Computed values

formula  symmetry  system  functional  remark  formation enthalpy [eV per atom]  expt.
La3LuSe6  Pnnm  -  SCAN  -  -2.2  -
α-PdSn2  -  -  OFR2  -  -0.4  formation enthalpy -150 kJ/mol (at 300 K, by direct drop calorimetry)
full-Heusler Fe2VSn  -  -  BEEF-vdW, with its ensemble's spread  -  0.0  -
zircon-type yttrium arsenate  I4_1/amd  -  r2SCANh  -  -2.6  -
Na2In2GeSe6  Cc  -  optB86b-vdW  -  -0.7  -
tetragonal barium peroxide  I4/mmm  -  B3LYP  -  -2.0  formation enthalpy -634.2 kJ/mol (298 K, Kubaschewski thermochemical tables)
CsSmCdSe3  Cmcm  -  BLYP  -  -1.4  -
C14 Laves phase TaFe2  -  -  DFT-PBE  -  -0.2  formation enthalpy -57.8 kJ/mol
ottemannite Sn2S3  Pnma  on the r2SCAN+rVV10 structure  RPA  from white Sn  -0.6  formation enthalpy -263.6 kJ/mol (orthorhombic, 298 K)
CdI2-type MgI2  P-3m1  -  r2SCAN, corrected for spin-orbit coupling  -  -1.2  formation enthalpy -364.1 kJ/mol (quoted from a thermochemical compilation)
Rb3Ti3O(PO4)3(P2O7)  Pca2_1  -  optB86b-vdW  -  -2.7  -
rock-salt calcium selenide  Fm-3m  -  MACE-MPA-0 (a learned potential that was trained on PBE), at its own relaxed structure and not DFT's  -  -2.0  formation enthalpy -368.2 kJ/mol (single crystal, 298 K)
MoPt2-type VPt2  Immm  -  SCAN  -  -0.7  formation enthalpy -111.6 kJ/mol, or -0.3856 eV/atom (direct synthesis calorimetry at 1473 K)
KEuSiS4  P2_1  -  DFT-r2SCAN  -  -1.5  -
Zn3As2  P42/nmc  -  PET-MAD (a learned potential that was trained on r2SCAN), at its own relaxed structure and not DFT's  -  -0.2  formation enthalpy -136 kJ/mol
AgBiP2Se6  R-3  -  OFR2  -  -0.2  -
tetragonal cesium superoxide  -  -  DFT-r2SCAN  -  -0.9  formation enthalpy -289.5 kJ/mol, or -1 eV/atom (single crystal, 298 K)
scheelite-type SrMoO4  I41/a  -  r2SCAN+D3  -  -2.8  formation enthalpy -370 kcal/mol (298 K)
Co2MnSn  Fm-3m  -  optB86b-vdW  -  -0.1  formation enthalpy -62.5 kJ/mol (give or take 0.029, at 298 K, by direct synthesis calorimetry)
hexagonal chromium disilicide  -  -  DFT-PBE  -  -0.4  formation enthalpy -24 kcal/mol (C40)
C15 ErPt2  -  -  LAK  -  -1.1  formation enthalpy -323.3 kJ/mol, or -1.117 eV/atom (powder, direct synthesis calorimetry)
3R-copper indium oxide  -  -  LAK  -  -1.5  -
CaCu5-type lanthanum pentanickel  -  -  r2SCANh  -  -0.2  formation enthalpy -158.9 kJ/mol (CaCu5 type)
PdPb2  I4/mcm  -  BEEF-vdW  -  -0.2  -